We ran PBEsol on monoclinic PtCo7Ge7Si (space group Cm) (-1% (010) biaxial strain) and found that its cell volume per atom is 13 Å³ per atom.

Experiment gives C (Fd-3m) a volume of 5.67 Å³/atom (diffraction). When rhombohedral C (space group R-3m) (relaxed from R-3m polymorph 1) is calculated with optB86b-vdW, the cell volume per atom is 9 Å³ per atom.

When tetragonal SrCaTi2O6 (space group I4mm) is calculated with MACE-MPA-0 (machine-learned potential), the cell volume per atom is 12 Å³ per atom.

We ran LDA on tetragonal ZrAl8 (space group I4/mmm) and found that its cell volume per atom is 16 Å³ per atom.

We ran r²SCAN on monoclinic TaNb2VO10 (space group Pm) (under uniaxial strain of -1% in the [010] direction) and found that its cell volume per atom is 13 Å³ per atom.

When orthorhombic BaAg2ZrTe4 (space group Cmm2) is calculated with PBEsol, the cell volume per atom is 33 Å³ per atom.

When trigonal SrMnZnF6 (space group P-31c) is calculated with PBE+U, the cell volume per atom is 15 Å³ per atom.

In the lab, ErS (Fm-3m) shows a volume of 20.15 Å³/atom (diffraction). When B1 ErS is calculated with PBE (remark: not the ground state), the cell volume per atom is 22 Å³ per atom.

When monoclinic Ba2BiPbO6 (space group C2/m) is calculated with revPBE, the cell volume per atom is 17 Å³ per atom.

When tetragonal Mg2CdZnO4 (space group P4/mmm) (-1.5% (100) biaxial strain) is calculated with PW91, the cell volume per atom is 11 Å³ per atom.

When unstrained CdS (P63mc) is measured, the volume is 25.12 Å³/atom (diffraction). We ran PBE on wurtzite CdS (+1% (0001) biaxial strain) and found that its cell volume per atom is 26 Å³ per atom.

When unstrained LaTiO3 (Pm-3m) is measured, the volume is 12.05 Å³/atom (diffraction). We ran PET-MAD-S 1.6 (machine-learned potential) on cubic perovskite LaTiO3 (+2.4% (001) biaxial strain) and found that its cell volume per atom is 13 Å³ per atom.

When cubic LiW2O4 (space group Fd-3m) is calculated with PBEsol, the cell volume per atom is 10 Å³ per atom.

We ran MACE-MPA-0 (machine-learned potential) on trigonal K3ClI2 (space group P-3m1) and found that its cell volume per atom is 41 Å³ per atom.

We ran PBE on tetragonal Hf2NbTiO8 (space group P-42m) (under uniaxial strain of -1.6% in the [001] direction) and found that its cell volume per atom is 11 Å³ per atom.

When trigonal NbSiC2 (space group P3m1) is calculated with PBE, the cell volume per atom is 12 Å³ per atom.

When rhombohedral HgZnSeTe (space group R3m) is calculated with PBE, the cell volume per atom is 24 Å³ per atom.

We ran r²SCAN on tetragonal Ga2TeSe (space group P4/mmm) and found that its cell volume per atom is 23 Å³ per atom.

We ran r²SCAN on rhombohedral CuAlTi2O6 (space group R3) (+2.4% (0001) biaxial strain) and found that its cell volume per atom is 10 Å³ per atom.

When Ga2Cu (P4/mmm) is measured, the volume is 15.59 Å³/atom (diffraction). When Ga2Cu (space group Fm-3m) is calculated with PBE, the cell volume per atom is 17 Å³ per atom.

We ran MACE-MPA-0 (machine-learned potential) on orthorhombic In2AlSb3 (space group Imm2) and found that its cell volume per atom is 34 Å³ per atom.

We ran PBEsol on orthorhombic FeCoNi2 (space group Pmmm) (-3% (001) biaxial strain) and found that its cell volume per atom is 10 Å³ per atom.

We ran PBEsol on FeSi (space group P63/mmc) (started as NiAs type) and found that its cell volume per atom is 11 Å³ per atom.

Experimentally, LiBF4 (P3121) has a volume of 12.67 Å³/atom (200 K, diffraction). We ran PET-MAD-S 1.6 (machine-learned potential) on LiBF4 (space group Cmcm) (remark: doubtful: it relaxed to a cell whose proportions differ from the given one's by over 8%) and found that its cell volume per atom is 10 Å³ per atom.